{"formula": "trigonal TiSnTaS₆", "sg": "P3m1, #156", "xc": "optPBE-vdW", "volume [Å³/atom]": 21.5}
{"formula": "monoclinic Ca₂La₄Co₃Ni", "sg": "Cm, #8", "xc": "GGA-PBEsol", "volume [Å³/atom]": 24.7}
{"formula": "orthorhombic V₂BC", "sg": "Amm2, #38", "xc": "r2SCAN meta-GGA", "volume [Å³/atom]": 8.6}
{"formula": "orthorhombic Fr₂Rb₆Te₃Se", "sg": "Fmm2, #42", "xc": "MS0", "volume [Å³/atom]": 52.9}
{"formula": "Cu3Au-type PtCu₃", "xc": "MS0", "volume [Å³/atom]": 12.1}
{"formula": "orthorhombic Y₄OS₃", "sg": "Cmmm, #65", "xc": "HISS", "volume [Å³/atom]": 19.1}
{"formula": "kotulskite (PdTe)", "sg": "P63/mmc", "case": "-2.4% biaxial strain in the (10-10) plane", "xc": "DFT-LDA", "volume [Å³/atom]": 20.3, "experiment": "unstrained PdTe (P63/mmc): volume 21.17 Å³/atom (diffraction)"}
{"formula": "cubic Sr₆ZrO₈", "sg": "Fm3̄m, #225", "case": "ε_[111] = +1.5%, uniaxial", "xc": "vdW-DF3-opt2", "volume [Å³/atom]": 17.4}